Calculated properties

formula & space group & system & method & result & measured \\
\hline
ScNbO2 & R-3m & - & PBEsol & formation energy from the elements -2.3 eV/atom & - \\
iron digermanide (FeGe2) & Fmmm & -2% biaxial strain in the (001) plane & PBEsol & density of states within about 0.4 eV of the Fermi energy 0.531 states/eV per atom; largest atomic spin magnetic moment 1.144 μ_B; average in-plane stress (tensile positive) -6.784 GPa & unstrained FeGe2 (I4/mcm): ordered moment 1.2 μB (for Fe) \\
X1-lutetium orthosilicate & - & -2.25% biaxial strain in the (001) plane, other dimensions held & PBE & calculated E_g 4.7 eV & unstrained Lu2SiO5 (C2/c): optical gap 6.6 eV (8 K) \\
RbGaF4 & I-4m2 & on the lattice of CsGaF4 & PBE & second-order elastic constant C11 -12.26 GPa; second-order elastic constant C12 36.33 GPa; second-order elastic constant C13 0.24 GPa; second-order elastic constant C33 8.89 GPa; second-order elastic constant C44 -2.98 GPa & - \\
Ga2AlN3 & P3m1 & - & PBEsol & cell parameter a 3.158 Å; c-axis lattice parameter 15.38 Å; ρ_calc 5.213 g/cm³; mean distance to the closest neighbouring atom 1.919 Å & - \\
FeMo2 & P-3m1 & P-3m1 order with 42% unlike pairs & MS2 & density of states within about 0.4 eV of the Fermi energy 0.786 states/eV per atom; spin polarisation of the electronic states near the Fermi level 13.07 %; largest atomic spin magnetic moment 2.318 μ_B; total energy with respect to the P-3m1 configuration with 67% unlike-atom pairs 23.04 meV atom⁻¹ & - \\
alpha-tin(II) sulfide & Pnma & -3% biaxial strain in the (100) plane & rev-vdW-DF2 & cell parameter a 11.52 Å; unit-cell edge length b 3.903 Å; c-axis lattice parameter 4.188 Å; ρ_calc 5.320 g/cm³; mean distance to the closest neighbouring atom 2.653 Å; minimum first-shell distance around Sn 2.653 Å & SnS (orthorhombic layered, Pnma): a = 3.98, b = 4.33, c = 11.18 Å (on the paper's own axes); unstrained SnS (orthorhombic, Pnma): density 5.08 g/cm³ \\
Mg3Cu2O5 & R-3m & - & PBE & calculated E_g 0.0 eV & - \\
ordered InP0.8Sb0.2 & I-4m2 & +1% uniaxial strain along [100] & PBEsol & calculated E_g 0.0 eV & - \\
InAlNSb & R3m & -1% biaxial strain in the (0001) plane & MACE-MPA-0 (machine-learned potential) & V/N 22 Å3/atom & - \\
ScCdGe & P63mc & on the lattice of ScAuGe & rSCAN & density of states within about 0.2 eV of the Fermi energy 0.504 states/eV per atom & - \\
Cs2CdPbBr6 & Fm-3m & +1% biaxial strain in the (001) plane & LAK & directionally averaged hole effective mass (harmonic mean) 0.540 m_e & - \\